Simulation summary

CdZrCu$_4$ (F-43m) / PET-OMAD-S (machine-learned potential) (remark: without LO-TO splitting) / highest Γ-point phonon frequency 308 cm⁻¹
BaZn$_2$P$_2$ (P-3m1) / DFT-PBEsol / ΔH$_f$ -0.67 eV per atom
Ba$_2$PtO$_2$F$_2$ (I4/mmm) / DFT-r2SCAN / ΔH$_f$ -2.77 eV per atom
InGaAl₆As₈ (Cm, no. 8) / DFT-HSE06 / mass density 4.178 g/cc / average nearest-neighbour interatomic distance 2.464 Å / cell length a 27.48 Å / lattice constant b 4.040 Å / lattice parameter c 7.003 Å / ∠(a, c) of the conventional cell 104.8 °
Ag$_2$CuSiSe$_4$ (I-42m) / DFT-PBEsol (remark: without LO-TO splitting) / highest Γ-point phonon frequency 382 cm⁻¹
CoNi$_4$Al$_5$ (P3m1), under 4 GPa pressure / PBEsol+DMFT / calculated energy band gap 0.00 eV
neptunium disilicide (C2/c), (010) plane strained biaxially by +2% / DFT-PBEsol / N(E) within ~0.4 eV of E$_F$ 1.871 states/eV per atom / largest local spin magnetic moment μ$_{spin}$ 3.356 Bohr magnetons / E(ε) − E(0) 12.48 meV/atom / mean in-plane stress (negative in compression) 5.456 GPa
Sc3WHf3N8 (R-3m) / MVS / calculated energy band gap 0.00 eV
C$_{10}$H$_6$N$_4$O$_4$ (Fmmm) / HSE06+D3(BJ) (remark: doubtful) / electron effective mass m* 1.49 m0
In$_2$Si$_4$O$_{11}$ (P-1) / r2SCAN+D3(BJ) / mean atomic volume 14.6 A^3/atom
PoBiBr (P3m1), uniaxially strained by +3% along [11-20], zero transverse strain / r2SCAN+rVV10 / calculated energy band gap 0.89 eV
CaTe2O5 (C2/c) / DFT-r2SCAN / mean atomic volume 16.5 A^3/atom; vs measured: CaTe2O5 (P21/c): volume 16.87 Å³/atom (293 K, diffraction)
SnSi$_7$C$_2$Ge$_6$ (R3m) / rev-vdW-DF2 (remark: doubtful: it includes the strain energy of another functional's geometry) / ΔH$_f$ 0.26 eV per atom
khatyrkite (Al$_2$Cu), (100) plane strained biaxially by +2.4% / EAM (force field) / mean atomic volume 15.1 A^3/atom; vs measured: unstrained Al2Cu (I4/mcm): volume 14.96 Å³/atom (diffraction)
LaCuAuGe$_2$ (I-4m2) / DFT-PBEsol / mean atomic volume 19.0 A^3/atom
InNbP$_2$O$_8$ (C2/m), under 9 GPa pressure / DFT-r2SCAN / mean atomic volume 12.2 A^3/atom